DFT results

Crystal & Symmetry & System & Theory & Volume [Å³ per atom] & observed \\
\hline
Cd1 Pt1 & P4/mmm & - & r2SCAN & 17.0 & - \\
Sc2 Y1 & I4/mmm & - & PET-OMAD-S (machine-learned potential) & 25.9 & - \\
Al1 B1 N2 & Pmn2$_{1}$ & - & PET-OMAD-S (machine-learned potential) & 8.0 & - \\
Cu1 Nb2 Zr2 & I4/mmm & - & r2SCAN & 18.7 & - \\
Ga4 Sn1 & C2/m & - & OFR2 & 20.5 & - \\
Al1 B1 P2 & P-4m2 & -0.5% biaxial strain in the (001) plane & PBEsol & 15.6 & - \\
Ge2 Hf6 Ni1 & P-62m & -0.5% uniaxial strain along [0001] & PBEsol & 18.5 & - \\
Cl4 Fr2 I1 Na3 & Cm & - & PET-MAD-S 1.6 (machine-learned potential) & 33.8 & - \\
Ni1 Pt1 & Pm-3m & - & vdW-DF3-opt2 & 12.9 & - \\
Ag2ZnSiS4 & Pc & +1.5% biaxial strain in the (010) plane & LDA & 19.9 & - \\
Mo3 Rh5 & Amm2 & - & rVV10 & 14.9 & - \\
Ruddlesden–Popper LiLaTiO$_{4}$ & - & - & PBEsol & 12.1 & volume 12.28 Å³/atom (diffraction) \\
Al1 Ga1 In2 S4 & Cm & +0.5% biaxial strain in the (010) plane & PET-OMat-S (machine-learned potential) & 25.1 & - \\
NaCl-type strontium selenide & - & - & PET-OMat-S (machine-learned potential) & 31.3 & volume 30.23 Å³/atom (diffraction) \\
LaYRu2Co2B4 & C222 & +1.5% uniaxial strain along [100] & BEEF-vdW & 14.1 & - \\
C1 Ge3 Si2 & P3m1 & -0.5% biaxial strain in the (10-10) plane & SevenNet-0 (machine-learned potential) & 18.0 & - \\